Simulation summary

Calculations on LiGaO2 in Pna21 with HSE06@PBE yield a calculated band gap of 4.82 eV. In experiments on LiGaO2 (Pna21), the band gap is 5.6 eV (orthorhombic).
With PBEsol, we obtain for tetragonal vanadium dioxide in I4/mmm (+2% uniaxial strain along [001]) a volume of 23.1 Å³ per atom. As measured, unstrained VO2 (P21/c) has a volume of 9.79 Å³/atom (diffraction).